DFT results

Co3Mn (space group P4/mmm) / GGA-PBEsol / magnetic moment per atom 2.03 μ_B/atom [measured: Co0.75Mn0.25 (alloy, Fm-3m): saturation moment per atom 0.5 μB (magnetisation)]